Simulation summary

crystal	space group	case	functional	remark	result	experiment
alpha-CdP2	-	-	DSH	-	calculated minimum direct band gap 2.452 eV	CdP2 (P43212): band gap 2.02 eV (single crystal, 293 K)
NW2	No. 194	(0001)-plane biaxial strain: -0.8%	BLYP	-	mean atomic volume 13 Å^3/atom	-
BrRbS3	No. 160	-	PBEsol	-	min. optical phonon freq. at Γ (imag. as negative) -81.39 cm-1	-
AlCo2Ti	No. 123	-	AM05	doubtful: it includes the strain energy of another functional's geometry	alloy formation enthalpy from the Pm-3m parent compounds TiCo and AlCo -59.56 meV/atom	-
SnTe4Zr	No. 82	-	PBEsol	-	ΔHf -0.2 eV/atom	-
Bi2O6Sr	No. 162	(10-10)-plane biaxial strain: +4.5%	HSE06	-	mean atomic volume 17 Å^3/atom	unstrained Bi2O6Sr (P-31m): volume 15.77 Å³/atom (diffraction)
AlMo3Nb3Pt	No. 146	-	HSE06	-	ΔHf -0.3 eV/atom	-
AlNbO4	No. 30	uniaxially strained by +2.4% along [100]	LDA	-	strain energy per atom 5.388 meV/atom; σ (uniaxial, tension positive) 7.301 GPa	-